In the lab, CuN3 (I41/a) shows a band gap of 4.17 eV.
Task: estimate the HSE06 result for alpha-CuN3 (r2SCAN-optimized structure).
Answer: calculated Eg (direct) 2.35 eV

In the lab, Rb2O (Fm-3m) shows a volume of 25.52 Å³/atom (diffraction).
Q: What does HSE06+D3 give for antifluorite Rb2O?
A: The mean atomic volume is 24 Å^3/atom.